DFT results

1. Sn₂S₃Te (No. 156), neutral tellurium vacancy, periodic cell with 24 atoms: r²SCAN-L density of states within about 0.4 eV of the Fermi level 0.285 states/eV per atom
2. Ba₄GaTaO₈ (No. 65), arsenic-on-oxygen substitution (next to 1 Ga and 1 Ta), 1 of 24 replaced: HSE06 hybrid DFT (remark: doubtful: the cell isn't fully relaxed) calculated widest gap near the Fermi level 1.822 eV, calculated gap between filled and empty levels 1.553 eV, net spin moment of the cell 1 μB, largest spin moment on one atom 0.379 μB
3. MgZr2Mo (P4/mmm), (110) surface, 7.2 Å film: HSE12s density of states within about 0.2 eV of the Fermi level 1.005 states/eV per atom
4. Cu₂BSe₃ (No. 36), (1 0 0) surface, 16.4 Å slab: DFT (PBEsol) surface energy 0.39 J/m²
5. Ta₃W₂C₅ (No. 71), (0 0 1) surface, 15.5 Å slab: HSE06 hybrid DFT work function 4.52 eV
6. K₃YV₂O₈ (No. 164): r2SCAN meta-GGA calculated widest gap near the Fermi level 3.747 eV, calculated gap between filled and empty levels 3.747 eV
7. CsCu₄S₃ (No. 123), neutral interstitial oxygen, vs. pure elements, 32 atoms/cell: SevenNet-l3i5 (machine-learned potential) formation energy -0.76 eV
8. InB2P2As (P3m1), Se substituting for As, 1 in 4: optB88-vdW density of states within about 0.4 eV of the Fermi level 0.201 states/eV per atom
9. MgCdZn4O6 (C2/m), (100) surface, 6.5 Å film: DFT (PBEsol) surface energy 0.94 J/m²
10. alpha-PbO2-type tin(IV) oxide: GW (G0W0 from r²SCAN) calculated widest gap near the Fermi level 3.359 eV, calculated gap between filled and empty levels 3.359 eV [experiment: SnO2 (Pbcn): band gap = 3.74 eV (film, optical transmission)]
11. PtAg₂Hg₂Cu₃ (No. 47): SevenNet-0 (machine-learned potential) formation energy 0.09 eV per atom
12. Na₃CrO₄, (100)-cut slab, approximately 10 Å thick, indexed in the ordered unit cell, with S on the outermost O sites: HSE06 hybrid DFT largest spin moment on one atom 0.893 μB
13. Fe₂NiZnN (No. 123): r2SCAN meta-GGA lattice constant a 3.767 Å, lattice constant c 3.809 Å
14. Zn₂WO₄ (No. 15): r2SCAN meta-GGA lattice constant a 7.923 Å, lattice constant b 10.90 Å, lattice constant c 4.788 Å
15. cubic niobium-three-tin, germanium-on-tin substitution, 1 of 8 replaced: r²SCAN+rVV10+SOC density of states within about 0.4 eV of the Fermi level 1.065 states/eV per atom
16. Ba4PdCuZn2 (P-6m2): PET-OMat-S (machine-learned potential) (remark: without LO-TO splitting) highest zone-center phonon frequency 152 cm⁻¹
17. Sr₂ZnGa₄Ge₃ (No. 115), neutral germanium-on-gallium antisite defect (site 3 of 3), periodic cell with 30 atoms: r2SCAN meta-GGA density of states within about 0.4 eV of the Fermi level 0.255 states/eV per atom
18. In₄N₃P (No. 156), neutral phosphorus vacancy, periodic cell with 32 atoms: HSE06 hybrid DFT density of states within about 0.4 eV of the Fermi level 0.093 states/eV per atom
19. UReB₄ (No. 65): r2SCAN meta-GGA formation energy -0.55 eV per atom
20. Nb₃V₂Tl (No. 65): r²SCAN-L (remark: doubtful: it includes the strain energy of another functional's geometry) energy of mixing from V5Tl and Nb5Tl in the Cmmm structure 67.58 meV/atom
21. Pd₇Ni₅, (100)-cut slab, ~11 Å thick, outermost Ni replaced by Cu: r2SCAN meta-GGA work function 4.80 eV
22. BaSr₃Cu₂ (No. 12), (1 1 0) surface, 8.3 Å slab: DFT (PBEsol) surface energy 0.57 J/m²
23. KTiPSe₅ (No. 12), (1 1 0) surface, 13.5 Å slab: HISS calculated smallest direct gap 2.265 eV
24. Mg₂ScZn (No. 99): DFT (PBEsol) volume 20.1 Å³ per atom